PET-OMAD-S (machine-learned potential) predicts that trigonal Cd₂HgS₂Te (space group #156) (remark: without LO-TO splitting) has a maximum zone-center phonon frequency (no LO-TO splitting) of 287 cm-1.
DFT (PBEsol) gives tetragonal GaHf₂Rh (space group #123) (remark: without LO-TO splitting) a maximum zone-center phonon frequency (no LO-TO splitting) of 174 cm-1.
PET-MAD-S 1.6 (machine-learned potential) gives monoclinic CN₂Ti₆Zr₃ (space group #12) ((001) biaxial strain, ε = +2.4%) (remark: without LO-TO splitting) a maximum zone-center phonon frequency (no LO-TO splitting) of 611 cm-1.
HSE06 hybrid DFT gives BaAu2SnO2Se2 (space group C2) (remark: without LO-TO splitting) a maximum zone-center phonon frequency (no LO-TO splitting) of 602 cm-1.
DFT (PBEsol) predicts that tetragonal ordered Cd₀.₂₅Zn₀.₇₅Te (space group #115) (remark: without LO-TO splitting) has a maximum zone-center phonon frequency (no LO-TO splitting) of 192 cm-1.
PET-MAD-S 1.6 (machine-learned potential) predicts that monoclinic Ca₂HfP₃SbZr (space group #6) (remark: without LO-TO splitting) has a maximum zone-center phonon frequency (no LO-TO splitting) of 312 cm-1.
DFT (PBEsol) predicts that rhombohedral F₆NaRb₂Tl (space group #148) (remark: without LO-TO splitting) has a maximum zone-center phonon frequency (no LO-TO splitting) of 463 cm-1.
r2SCAN meta-GGA gives rhombohedral ordered PbS₀.₄Se₀.₆ (space group #166) (remark: without LO-TO splitting) a maximum zone-center phonon frequency (no LO-TO splitting) of 226 cm-1.
PET-OMat-S (machine-learned potential) predicts that Hf2ZrRh (space group P4/mmm) (remark: without LO-TO splitting) has a maximum zone-center phonon frequency (no LO-TO splitting) of 172 cm-1.
DFT (PBEsol) predicts that monoclinic yttria (space group #12) (remark: without LO-TO splitting) has a maximum zone-center phonon frequency (no LO-TO splitting) of 604 cm-1. Measurements on Y2O3 (Ia-3) find a highest zone-centre phonon of 592 cm⁻¹ (powder, Raman).
rVV10 gives monoclinic MoSe₆Sn₂ (space group #12) (remark: without LO-TO splitting) a maximum zone-center phonon frequency (no LO-TO splitting) of 206 cm-1.
DFT (PBEsol) gives rhombohedral AlAsNTl (space group #160) (remark: without LO-TO splitting) a maximum zone-center phonon frequency (no LO-TO splitting) of 803 cm-1.
r2SCAN meta-GGA predicts that tetragonal AuHf (space group #129) (with the lattice vectors of TaAu) (remark: without LO-TO splitting) has a maximum zone-center phonon frequency (no LO-TO splitting) of 177 cm-1.
r²SCAN+D4 predicts that trigonal CsHgI₆In (space group #149) (remark: without LO-TO splitting) has a maximum zone-center phonon frequency (no LO-TO splitting) of 144 cm-1.
PET-OMat-S (machine-learned potential) predicts that trigonal HfNZr (space group #156) (remark: without LO-TO splitting) has a maximum zone-center phonon frequency (no LO-TO splitting) of 478 cm-1.
PET-OMat-S (machine-learned potential) gives trigonal Ag₂P₄Sn₂Sr₃ (space group #164) (remark: without LO-TO splitting) a maximum zone-center phonon frequency (no LO-TO splitting) of 259 cm-1.
DFT (PBEsol) predicts that monoclinic CdPbSn₂Te₄ (space group #10) (remark: without LO-TO splitting) has a maximum zone-center phonon frequency (no LO-TO splitting) of 118 cm-1.
r2SCAN meta-GGA gives rhombohedral GaIn₃N₅Sc (space group #160) (remark: without LO-TO splitting) a maximum zone-center phonon frequency (no LO-TO splitting) of 671 cm-1.
PET-OMat-S (machine-learned potential) predicts that MnP-type tungsten phosphide (space group #62) ((010) in-plane biaxial strain of +2%, no out-of-plane cell relaxation) (remark: without LO-TO splitting) has a maximum zone-center phonon frequency (no LO-TO splitting) of 377 cm-1.
DFT (PBEsol) gives hexagonal Pt₂RhZn₃Zr₃ (space group #189) (remark: without LO-TO splitting) a maximum zone-center phonon frequency (no LO-TO splitting) of 217 cm-1.
DFT (PBEsol) predicts that Nb6C3N2 (space group C2/m) (remark: without LO-TO splitting) has a maximum zone-center phonon frequency (no LO-TO splitting) of 707 cm-1.
DFT (PBEsol) predicts that monoclinic cadmium pyrophosphate (space group #12) (with the lattice vectors of Co₂P₂O₇) (remark: without LO-TO splitting) has a maximum zone-center phonon frequency (no LO-TO splitting) of 1211 cm-1.
r2SCAN meta-GGA predicts that rhombohedral BeS₂Se₃Zn₄ (space group #160) (remark: without LO-TO splitting) has a maximum zone-center phonon frequency (no LO-TO splitting) of 546 cm-1.
HSE06 hybrid DFT predicts that AuSO4 (space group I-4) (remark: without LO-TO splitting) has a maximum zone-center phonon frequency (no LO-TO splitting) of 1050 cm-1.